Task: estimate the G0W0 from HSE06 result for triclinic PbCd5O2(OH)6F4 (space group P1, #1).
Answer: least direct gap by G0W0 from HSE06 3.53 eV and excess of the least direct gap over the band gap by G0W0 from HSE06 0.10 eV

Q: What does r2SCAN meta-GGA give for CrRu3Ga2 (space group P-3m1)?
A: The formation energy is -0.25 eV per atom.

Q: What does r2SCAN+rVV10 give for GeV2Se5 (space group Pm)?
A: The volume is 22.6 Å³ per atom.

Q: What does r2SCAN+rVV10 give for orthorhombic AgBiRuO4 (space group Pmna, #53)?
A: The largest atomic moment is 0.90 μB, the magnetisation is 0.00 T and the lead of parallel spins over the best other order is -102 meV per magnetic atom.

Q: What does r2SCAN meta-GGA give for tetragonal SrNb2O6 (space group P4/mmm, #123)?
A: The calculated least direct gap is 2.54 eV.
In experiments on SrNb2O6 (P21/c), the band gap is 4.18 eV (powder, UV-vis diffuse reflectance absorption edge).

Task: estimate the r2SCAN+U result for triclinic CuFeCrO3 (space group P-1, #2).
Answer: formation energy -1.61 eV per atom

Task: estimate the r2SCAN meta-GGA result for hexagonal YZrNi2Si2 (space group P-6m2, #187).
Answer: formation energy -0.87 eV per atom

Task: estimate the a search for other structures (r2SCAN, from learned potentials' guesses) result for cubic FeCo3 (space group Fm-3m, #225).
Answer: height above the crystal of the lowest other structure that a search finds -20 meV per atom

Task: estimate the r2SCAN meta-GGA result for monoclinic Ca2PtGeP4 (space group P2/m, #10).
Answer: density 4.34 g/cm³, energy above competing phases 349 meV/atom, cohesive energy 4.01 eV/atom and states at Fermi level 0.36 per eV per atom

Q: What does r2SCAN+rVV10 give for CoRhZrTe6 (space group Cm)?
A: The volume is 26.2 Å³ per atom.

Q: What does r2SCAN+rVV10 give for IrI2Br2 (space group P-1)?
A: The formation energy is -0.25 eV per atom.

Task: estimate the r2SCAN meta-GGA result for monoclinic ZrWO2N2 (space group P21, #4).
Answer: density 8.47 g/cm³, energy above competing phases 202 meV/atom and cohesive energy 6.72 eV/atom

Q: What does r2SCAN+U give for monoclinic NiFe2O4 (space group C2/m, #12)?
A: The formation energy is -1.53 eV per atom.
Measurements on NiFe2O4 (Fd-3m) find a formation enthalpy of -1081.1 kJ/mol.

Q: What does r2SCAN, harmonic give for tetragonal ordered MnHg0.5Cd0.5 (space group P4/mmm, #123)?
A: The lowest optical phonon at Γ (negative if imaginary) by r2SCAN is 83 cm⁻¹, the highest phonon at Γ without the LO shift by r2SCAN is 166 cm⁻¹, the lowest phonon among the waves that double the cell (negative if imaginary) by r2SCAN is 19 cm⁻¹, the most imaginary phonon (negative, or 0 if there is none) by r2SCAN is 0 cm⁻¹, the top of the phonon spectrum by r2SCAN is 192 cm⁻¹ and the mean phonon frequency by r2SCAN is 116 cm⁻¹.

Task: estimate the the RPA on the bulk modulus (on r2SCAN's orbitals) result for WRe4OsC4 (space group P-6m2).
Answer: bulk modulus by the RPA 408 GPa

Q: What does r2SCAN+rVV10 give for HgCdO2 (space group Pnnm)?
A: The formation energy is -0.83 eV per atom.